First-principles data

1. Cd₃HgZn₂Te₆ (cadmium mercury zinc telluride) (P3m1): DFT (PBE) volume per atom 33.8 Å³/atom
2. SnGe₂Se₃ (C2/m): MACE-MPA-0 (machine-learned potential) volume per atom 24.2 Å³/atom
3. layered hexagonal aluminium nitride (P6₃/mmc): PBE+D3 volume per atom 9.8 Å³/atom [lab value: AlN (P63mc): volume 10.43 Å³/atom (diffraction)]
4. HgZn₅S₃Se₃ (P3m1): MACE-MPA-0 (machine-learned potential) volume per atom 23.1 Å³/atom
5. intermetallic AlCu (R-3m), +2.4% uniaxial strain parallel to [0001]: PW91 volume per atom 13.8 Å³/atom [lab value: unstrained AlCu (C2/m): volume 14.03 Å³/atom (diffraction)]
6. PbIn4Te7 (P-3m1): PBE+D3(BJ) volume per atom 30.7 Å³/atom
7. SnSi₉ (tin silicide) (R3m): DFT (PBE) volume per atom 21.8 Å³/atom
8. WSeTe (P63mc), -1.5% biaxial strain in the (0001) plane: r2SCAN+D3(BJ) volume per atom 22.3 Å³/atom
9. InAl₂P₃ (indium aluminum phosphide) (Cm): GFN1-xTB (tight binding) volume per atom 23.0 Å³/atom
10. In2Ga3AlSb6 (P3m1): DFT (r2SCAN) volume per atom 31.1 Å³/atom
11. Ge₃Si₁₃ (Cm), +2% uniaxial strain parallel to [100]: SevenNet-0 (machine-learned potential) volume per atom 21.1 Å³/atom
12. LuYAl₂O₆ (lutetium yttrium aluminum oxide) (R32): SevenNet-0 (machine-learned potential) volume per atom 10.2 Å³/atom
13. CdHgSeTe (P3m1), -1% uniaxial strain parallel to [0001]: DFT (r2SCAN) volume per atom 32.1 Å³/atom
14. intermetallic RhRu₂Ag (P3m1): PET-OMat-S (machine-learned potential) volume per atom 14.8 Å³/atom
15. AgFeCrF₆ (silver iron chromium fluoride) (P4₂nm): PBE+U volume per atom 14.0 Å³/atom
16. Pb2Ge5Si5 (P3m1): DFT (PBEsol) volume per atom 24.1 Å³/atom
17. intermetallic MnFeNi₆ (P4/mmm), biaxial ε_∥ = -2%, (001) plane: DFT (PBEsol) volume per atom 10.5 Å³/atom
18. ScBiAl2O6 (R3), -0.8% uniaxial strain along [0001]: MACE-MPA-0 (machine-learned potential) volume per atom 10.7 Å³/atom
19. rock-salt VN (Fm-3m): MS2 volume per atom 8.6 Å³/atom [lab value: volume 8.77 Å³/atom (diffraction)]
20. intermetallic SrTl (Pm-3m): SevenNet-l3i5 (machine-learned potential) volume per atom 34.8 Å³/atom [lab value: volume 32.92 Å³/atom (diffraction)]
21. TiSnS₄ (titanium tin sulfide) (I-4), +3% uniaxial strain parallel to [001]: DFT (PBEsol) volume per atom 25.0 Å³/atom
22. Pb₅HgS₆ (lead mercury sulfide) (P-6m2): DFT-LDA volume per atom 28.9 Å³/atom
23. SnSi5 (P21/m), +2% biaxial strain in the (001) plane: DFT (PBEsol) volume per atom 22.8 Å³/atom
24. AgInPI (R3m): DFT (PBE) volume per atom 25.8 Å³/atom
25. CrMoO₆ (chromium molybdenum oxide) (Cmmm): DFT (r2SCAN) volume per atom 13.7 Å³/atom
26. MnFeGe₂ (manganese iron germanide) (P6/mmm), biaxial ε_∥ = +1%, (0001) plane: DFT-LDA volume per atom 13.8 Å³/atom
27. Si₇C₃ (R3m), biaxial ε_∥ = -0.75%, (0001) plane: PET-OMAD-S (machine-learned potential) volume per atom 13.3 Å³/atom
28. Hg₄SeTe₃ (R3m), biaxial ε_∥ = -3%, (0001) plane: DFT (PBEsol) volume per atom 32.0 Å³/atom
29. C15 SrAl₂: DFT (r2SCAN) volume per atom 23.6 Å³/atom
30. La₂LuAl₃O₉ (lanthanum lutetium aluminum oxide) (Cmmm), pressure: 5 GPa: DFT (PBE) volume per atom 10.4 Å³/atom
31. MoReS₄ (molybdenum rhenium sulfide) (Cm), +2.4% uniaxial strain parallel to [010]: PBE+D3(BJ) volume per atom 17.2 Å³/atom
32. In₁₀P₈SbAs (Pm): GFN1-xTB (tight binding) volume per atom 27.4 Å³/atom